Computed values

Task: estimate the DFT (PBEsol) result for neutral H at an interstitial site in monoclinic Cu<sub>4</sub>Hf<sub>3</sub>Si<sub>4</sub> (space group No. 12) (33-atom cell, from the pure elements).
Answer: formation energy 0.48 eV

Q: What does PET-OMat-S (machine-learned potential) give for a neutral N-on-Cl antisite in H6CoN2Cl2 (space group Imma) (44-atom cell, from the pure elements)?
A: The formation energy is 2.85 eV.

Q: What does PET-OMAD-S (machine-learned potential) give for Sr7CaSb2As2 (space group C2) (middle pair)?
A: The interaction energy of the pair (negative for attraction) is -0.008 eV.

Q: What does PET-OMAD-S (machine-learned potential) give for Ti2MoCu (space group Fm-3m)?
A: The volume is 14.5 Å³/atom.

Q: What does DFT (PBEsol) give for WC-type tantalum nitride(11-20) surface (8.8 Å film)?
A: The work function is 4.50 eV.
In the lab, TaN (phase not stated) shows a work function of 4.3 eV (film, approximate, gate metal).

Q: What does r2SCAN+D3(BJ) give for tetragonal neodymium oxybromide (NdOBr) (space group No. 129) (remark: doubtful: the cells may be in different spin or electronic states, so their differences needn't come from the stated change)?
A: The volume is 20.2 Å³/atom.
Measurements on it find a volume of 20.49 Å³/atom (diffraction).

Task: estimate the DFT (PBEsol) result for a neutral Ti-on-Nb antisite defect in trigonal NbTi<sub>3</sub>Zr<sub>2</sub>N<sub>6</sub> (space group No. 156) (48-atom cell).
Answer: density of states within about 0.4 eV of the Fermi level 0.389 states/eV per atom

Q: What does DFT (PBEsol) give for monoclinic VTiZr<sub>6</sub>N<sub>2</sub> (space group No. 8) (remark: doubtful: the cell and its end members may not have kept one structure)?
A: The energy of mixing from Zr3TiN and Zr3VN in the C2/m structure is 5.173 meV/atom.

Q: What does DFT (r2SCAN) give for a neutral In monovacancy in monoclinic InTlRb<sub>2</sub>O<sub>4</sub> (space group No. 10) (32-atom cell)?
A: The net spin moment of the cell is 3 μB and the largest spin moment on one atom is 0.260 μB.

Q: What does HSE12s give for cubic AlRhIrMg(110) surface (space group No. 216) (10.7 Å film) (remark: doubtful)?
A: The density of states within about 0.2 eV of the Fermi level is 0.315 states/eV per atom.

Q: What does MS-B86bl give for Mg on the Co site in Heusler AlCo<sub>2</sub>Nb (6.25% Mg)?
A: The density of states within about 0.4 eV of the Fermi level is 0.243 states/eV per atom, the spin polarisation near the Fermi level is 74.99 %, the net spin moment of the cell is 15 μB and the largest spin moment on one atom is 1.233 μB.

Task: estimate the DFT (PBEsol) result for rhombohedral CuGdO<sub>2</sub> (space group No. 166).
Answer: elastic constant C33 263.8 GPa, elastic constant C44 12.21 GPa, largest spin moment on one atom 6.843 μB and Poisson's ratio (Hill average) 0.382

Q: What does hybrid DFT (HSE06) give for KNa2P (space group Fm-3m)?
A: The calculated smallest direct gap is 1.716 eV.

Task: estimate the DFT (r2SCAN) result for monoclinic IrBaO<sub>4</sub> (space group No. 15).
Answer: net magnetic moment 0.17 μB/atom

Q: What does DFT (r2SCAN) give for orthorhombic PtMn<sub>5</sub>C<sub>2</sub> (space group No. 71)?
A: The density of states within about 0.4 eV of the Fermi level is 0.578 states/eV per atom, the spin polarisation near the Fermi level is -17.71 % and the largest spin moment on one atom is 3.618 μB.

Q: What does hybrid DFT (HSE06) give for tetragonal AgZr<sub>4</sub>Hf(110) surface (space group No. 123) (4.4 Å film)?
A: The density of states within about 0.2 eV of the Fermi level is 0.868 states/eV per atom.